First-principles data

TiTaMn4 [F-43m] by SOGGA → volume 12.4 Å^3/atom
Zr3N [P6322] by r²SCAN → volume 18.3 Å^3/atom
MoNi3 [R-3m] by r²SCAN → volume 12.0 Å^3/atom; vs measured: MoNi3 (Pmmn): volume 11.90 Å³/atom (diffraction)
BaPd2Sb2 [I4/mmm], +3.6% uniaxial strain along [100] by GGA-PBEsol → volume 24.5 Å^3/atom
Mn4Fe [I4/m] by MEAM (force field) (remark: doubtful: it relaxed to a cell whose proportions differ from the given one's by over 8%) → volume 12.3 Å^3/atom
FePt2Co6 [C2/m] by r²SCAN → volume 12.1 Å^3/atom
YGa [Cmcm], +2% uniaxial strain along [100] by GGA-PBEsol → volume 23.3 Å^3/atom; vs measured: unstrained YGa (Cmcm): volume 23.79 Å³/atom (diffraction)
RuCuCo2Al4 [I4/mmm] by HSE06 → volume 12.1 Å^3/atom
MgAu2SnSe4 [I-4] by r2SCAN+SOC → volume 26.8 Å^3/atom
LaGdO3 [P2/c] by SevenNet-0 (machine-learned potential) → volume 15.5 Å^3/atom
La2Ir3Pd4 [Fmmm] by r²SCAN → volume 18.6 Å^3/atom
BC8 C by r²SCAN → volume 5.6 Å^3/atom; vs measured: C (Fd-3m): volume 5.67 Å³/atom (313 K, diffraction)